crystal, symmetry, case, lab value, functional, result
Ba2MnMoO6, Fm-3m, -, "ordered moment 3.87 μB (for Mn, 1.5 K, neutron powder diffraction)", HSE06, maximum local spin moment 4.441 Bohr magnetons
AgGaSSe, "P1, triclinic", "P1-ordered, unlike-pair fraction 67%", "AgGaSSe (alloy, I-42d): band gap 2.33 eV (nanostructure, UV-vis absorption edge extrapolation)", HSE06, computed E_gap 1.59 eV